Calculated properties

Q: What does B3LYP give for MgHgO2 (R-3m, no. 166)?
A: The E_f is -1.6 eV per atom.

Task: estimate the r²SCAN+rVV10 result for La4Al2O (I4/mmm, no. 139).
Answer: E_f -1.1 eV per atom

Q: What does r²SCAN give for the (01-15) GaAlSb2 surface (R3m, no. 160) (remark: may be polar)?
A: The surface energy per unit area is 0.8 J/m^2.

Q: What does r²SCAN give for TaWB2 (Amm2) (species: O2)?
A: The −ΔE_rxn for O2 uptake is 7.89 eV per molecule and the first-step O2 uptake by mass is 16.6 %.

Task: estimate the HSE result for La17Sc6MoO36 (P1).
Answer: E_f -3.5 eV per atom

Q: What does r²SCAN give for the (041) BaPd3Ag2 surface (Cmmm, no. 65)?
A: The surface energy per unit area is 1.0 J/m^2.

Q: What does r²SCAN+rVV10, against HSE06's band edges give for Mg(i) in As4S3 (tetraarsenic trisulfide) (Pnma, no. 62) (remark: relaxed again to a volume 9% larger than its try's)?
A: The E_C − E_D is 1.69 eV, the acceptor CTL w.r.t. VBM is 2.19 eV and the depth of the defect's deepest level from the nearer band edge is 1.10 eV.

Q: What does r²SCAN give for the (131) monoclinic Nb6C5 surface?
A: The ΔE_O* (r2SCAN) is -1.552 eV.

Q: What does r²SCAN+rVV10 give for MgZn3Te4 (P-4m2, no. 115)?
A: The theoretical minimum vertical gap between the valence and conduction bands is 2.00 eV.
Measurements on MgZn3Te4 (alloy, F-43m) find a band gap of 2.4 eV (UV-vis-NIR transmittance).

Task: estimate the r²SCAN result for BaHgO2 (R-3m, no. 166).
Answer: hydrogenic donor ionization energy E_D 212.2 meV, donor Bohr radius 4.7 Å and static permittivity ε_s in the screened Coulomb potential of a point charge 7.9

Q: What does a hydrogen-like model (on r²SCAN's band mass) give for interstitial Mg in Mg2GaSbN4 (Pmn21) (remark: a hydrogen-like estimate)?
A: The E_C − E_D is 0.03 eV and the depth of the defect's deepest level from the nearer band edge is 0.14 eV.

Task: estimate the r²SCAN+rVV10 result for Mn2TiS6 (P-3m1, no. 164) (remark: the magnetic order is undecided).
Answer: highest magnetic moment on any atom 3.02 Bohr magnetons, spontaneous magnetization 0.42 T and lowest energy among non-FM spin configurations, referenced to FM 0.0 meV per magnetic atom

Q: What does r²SCAN give for Ba2Sc2O5 (C2/m)?
A: The magnetization M is 0.0 Bohr magnetons per atom.

Q: What does LDA give for Ca2Al7 (R-3m)?
A: The magnetization M is 0.0 Bohr magnetons per atom.

Task: estimate the r²SCAN result for the (130) Lu3Cu3Ga8 surface (Immm, no. 71).
Answer: surface energy per unit area 1.2 J/m^2

Task: estimate the r²SCAN+rVV10 result for Th3Ni (Cmcm, no. 63).
Answer: E_f -0.2 eV per atom

Q: What does r²SCAN give for La2AlN3 (C2/c)?
A: The average volume per atom is 15 Å³/atom.

Q: What does HSE give for VS2I2 (P-1)?
A: The theoretical energy band gap is 2.0 eV.

Task: estimate the r²SCAN result for LaNiAs (P63/mmc, no. 194).
Answer: average volume per atom 21 Å³/atom

Q: What does r²SCAN+rVV10 give for Ag7Ga5 (C2/m, no. 12)?
A: The E_f is 0.0 eV per atom.

Q: What does HSE give for Sr24Hf6O35Te (P1, no. 1)?
A: The theoretical energy band gap is 4.0 eV.

Task: estimate the r²SCAN result for the (101) LaNbN2 surface (P4/nmm, no. 129).
Answer: vacuum work function 2.5 eV

Q: What does GGA-PBEsol give for WMo (Cmmm, no. 65)?
A: The magnetization M is 0.0 Bohr magnetons per atom.

Task: estimate the r²SCAN+rVV10 result for the (20-1) Sb3Te2S2 surface (C2/m, no. 12).
Answer: surface energy per unit area 0.3 J/m^2